We ran DFT (r2SCAN) on Sb8Se3Te in P3m1 (remark: doubtful) and found that its density of states N(E) averaged over approximately E<sub>F</sub> ± 0.4 eV is 0.417 states/eV per atom.

We ran DFT (r2SCAN) on LiHF<sub>2</sub> in R-3m and found that its static dielectric constant ε<sub>0</sub> is 10.5.

We ran DFT-PBEsol on HgTiNSb in P3m1 (remark: doubtful: it includes the strain energy of another functional's geometry) and found that its formation enthalpy is 0.18 eV/atom.

We ran DFT-PBE on rock-salt InN in Fm-3m and found that its volume per atom is 13.2 Å3/atom. In the lab, InN (P63mc) shows a volume of 15.39 Å³/atom (diffraction).

We ran DFT-PBE on an atomically thin sheet of CaHgCl<sub>4</sub> and found that its electron affinity is 5.20 eV.

When CoFe in Cmmm (-3% biaxial strain in the (001) plane) is calculated with revPBE, the density of states N(E) averaged over approximately E<sub>F</sub> ± 0.2 eV is 0.797 states/eV per atom, the spin polarization near E<sub>F</sub> is -61.53 %, the largest local magnetic moment (spin contribution) is 2.629 Bohr magnetons, the strain energy is 27.54 meV atom⁻¹ and the mean in-plane stress σ<sub>∥</sub> (positive = tensile) is -13.47 GPa. Experimentally, unstrained CoFe (Pm-3m) has an ordered moment of 2.9 μB (for Fe, ordered alloy, neutron diffraction and magnetometer).

We ran DFT-PBEsol on PbGeO<sub>3</sub> in Pm-3m ([001] axis strained uniaxially by -1%) and found that its strain energy is 0.727 meV atom⁻¹ and its uniaxial stress (+ tensile, − compressive) is -2.120 GPa.

We ran PBE+D4 on CdInTeSe in P4/mmm (+3% uniaxial strain along [110]) and found that its density of states N(E) averaged over approximately E<sub>F</sub> ± 0.2 eV is 0.236 states/eV per atom, its average v<sub>F</sub> is 10.91 10⁵ m/s, its strain energy is 6.577 meV atom⁻¹ and its uniaxial stress (+ tensile, − compressive) is 2.492 GPa.

When YAlO<sub>3</sub> in R-3 (+1.5% isotropic strain within the (0001) plane) is calculated with DFT-PBEsol, the volume per atom is 11.4 Å3/atom. In experiments on unstrained YAlO3 (P63/mmc), the volume is 12.34 Å³/atom (diffraction).

We ran RPBE on FePtPdNi in Pmmm and found that its density of states N(E) averaged over approximately E<sub>F</sub> ± 0.2 eV is 0.812 states/eV per atom, its average v<sub>F</sub> is 3.288 10⁵ m/s, its spin polarization near E<sub>F</sub> is -54.03 % and its largest local magnetic moment (spin contribution) is 3.121 Bohr magnetons.

We ran SevenNet-l3i5 (machine-learned potential) on PdCuIn in P3m1 (remark: without LO-TO splitting) and found that its highest phonon wavenumber at q = 0 (without LO–TO splitting) is 176 1/cm.

When K<sub>2</sub>TaNbO<sub>6</sub> in Fm-3m is calculated with MACE-MPA-0 (machine-learned potential), the polycrystalline longitudinal sound velocity is 7.421 km/s, the polycrystalline transverse sound velocity is 4.367 km/s and the Debye temperature derived from elastic moduli is 609.4 K.